At the HSE06+D3 level, C7H6As2 in P21 shows a calculated E_g of 2.55 eV.

According to DFT-PBEsol, TaC in P63/mmc (started as NiAs type) has a v_L (polycrystal) of 6.359 km/s, a shear sound speed (polycrystalline) of 3.641 km/s and a θ_D^el of 532.9 K. In the lab, TaC (NaCl type, Fm-3m) shows a Debye temperature of 616 K (calorimetric).

According to MACE-MPA-0 (machine-learned potential), BiSc3O6 in R-3 has a volume per atom of 14.1 Å^3/atom.

According to DFT-r2SCAN, S1 Te2 Zn3 in Imm2 has a formation energy from the elements of -0.67 eV atom⁻¹.

According to optPBE-vdW, Ge1 Ru2 Si1 in P-3m1 has a calculated E_g of 0.00 eV. Experiment gives RuSi0.5Ge0.5 (alloy, P213) a band gap of 0.2 eV (electrical transport).

According to DFT-r2SCAN, Mo3 Ti4 in C2/m (-3% biaxial strain parallel to (100)) has a mean density of states in a window of roughly ±0.2 eV centred on E_F of 1.118 states/eV per atom, an energy difference ΔE with respect to the unstrained lattice of 19.46 meV atom⁻¹ and an average in-plane normal stress (+ tensile, − compressive) of -6.050 GPa.

According to HSE06+D3(BJ), C4H12P10S8 in P-1 (P = 1 GPa) has a calculated E_g of 0.85 eV.

According to PBE0, Bi6 S2 Se4 Te3 in P-1 has a calculated E_g of 2.25 eV.

At the mTASK level, Fe3 Mn1 in Pmmn shows a mean density of states in a window of roughly ±0.2 eV centred on E_F of 0.764 states/eV per atom, a spin polarization near E_F of -68.13 % and a max. atomic spin moment m_s of 3.379 Bohr magnetons.

According to DFT-r2SCAN, S5 Sn1 Te1 V2 in P3m1 has a calculated E_g of 0.00 eV.

At the r2SCAN+rVV10 level, CaPdPO6 in P312 (-3.6% biaxial strain in the (0001) plane) (remark: doubtful: the average over energy may be far from the value at the Fermi level itself, and can even change the other way) shows a mean density of states in a window of roughly ±0.2 eV centred on E_F of 0.646 states/eV per atom.

At the DFT-r2SCAN level, B2 Ga3 P2 Sb3 in I-4m2 shows a density of 5.199 g/cm^3, a mean NN distance of 2.326 angstrom, a lattice parameter along the a axis of 3.858 angstrom, a c-axis lattice parameter of 28.23 angstrom and an avg. NN distance at the B site (4 neighbors) of 2.257 angstrom.